First-principles data

Compound	Space group	Case	experiment	Theory	Volume [Å³ per atom]
monoclinic Sn2CdMgO6	#6	-	-	AM05	14.3
rhombohedral Cu3K3P2	#166	-	volume = 23.53 Å³/atom (diffraction)	PET-OMAD-S (machine-learned potential)	22.4
Nb6Cu3Ag	Amm2	-	-	GGA-PBEsol	15.8
cubic BiAuCa2	#225	under biaxial strain of -1.5% in the (001) plane	-	SOGGA	25.4
rhombohedral lanthanum dibromide	#160	-	LaBr2 (P63/mmc): volume = 33.71 Å³/atom (diffraction)	r2SCAN+D3(BJ)	33.8
Cd2Be2SSe3	P3m1	-	-	GGA-PBEsol	21.4
tetragonal MnBaP	#129	-	-	SevenNet-0 (machine-learned potential)	24.6
monoclinic NiMg2N2	#12	under biaxial strain of +3% in the (001) plane	-	r²SCAN	12.5
orthorhombic MgRb2CsBr5	#71	under biaxial strain of +1.5% in the (100) plane	-	LDA	35.3
rhombohedral Ge4SSeTe2	#160	pressurized to 1.5 GPa	-	r²SCAN	24.0
Nb2WMo9	Immm	-	-	PET-OMAD-S (machine-learned potential)	15.7
cubic NbInF6	#225	-	-	vdW-DF	25.7